the lithium cobalt germanide LiCo<sub>2</sub>Ge (space group No. 225) was studied in r2SCAN, where its calculated bandgap equals 0.0 eV. Within r2SCAN+rVV10, RhTaMoO7 (space group P-1) is found to have a ΔE<sub>f</sub> of -2.2 eV/atom. the manganese gold antimonide Mn<sub>2</sub>Au<sub>3</sub>Sb<sub>3</sub> (space group No. 185) was studied in r2SCAN+rVV10, where its density equals 9.74 g cm⁻³, its E<sub>compound</sub> − E<sub>competing</sub> phases equals 121 meV/atom, its atomization energy per atom equals 3.42 eV/atom and its density of states at the Fermi level equals 0.34 per eV per atom. As measured, Fe3BO6 (Pnma) has a volume of 9.60 Å³/atom (diffraction). Within r2SCAN+U, norbergite-type Fe<sub>3</sub>BO<sub>6</sub> is found to have a volume of 10 Å^3/atom. Within r2SCAN, monoclinic germanium monophosphide is found to have a bulk modulus B of 25 GPa. Within r2SCAN+rVV10, SbBSeS<sub>3</sub> (space group No. 14) is found to have a total magnetic moment per atom of 0.0 μB/atom. potassium monoferrite (KFeO<sub>2</sub>) (space group No. 43) was studied in r2SCAN, where its density equals 3.36 g cm⁻³, its E<sub>compound</sub> − E<sub>competing</sub> phases equals 97 meV/atom and its atomization energy per atom equals 4.51 eV/atom. Within r2SCAN, the nickel rhodium selenide NiRhSe<sub>4</sub> (space group No. 14) is found to have a maximum on-site magnetic moment of 0.98 μB, a μ<sub>0M</sub> of 0.00 T, an absolute DOS spin polarization at E<sub>F</sub> of 0.00 % and an energy change from FM to the most stable non-FM ordering of -45 meV per magnetic atom.